[r2SCAN+U+rVV10] CoTeO4 in Pnc2: density = 6.31 g/cm³, energy above competing phases = 28 meV/atom
[DFT (r2SCAN)] Mn5P3 in Imm2: largest atomic moment = 3.78 μB, magnetisation = 0.37 T, size of the spin polarisation at Fermi level = 10 %, lead of parallel spins over the best other order = -216 meV per magnetic atom
[r2SCAN+rVV10] PbO in R3m: volume = 18 Å³ per atom; vs lab value: PbO (P4/nmm): volume = 19.84 Å³/atom (diffraction)
[DFT (r2SCAN)] Rb2MoRu3As4 in C222: bulk modulus = 39 GPa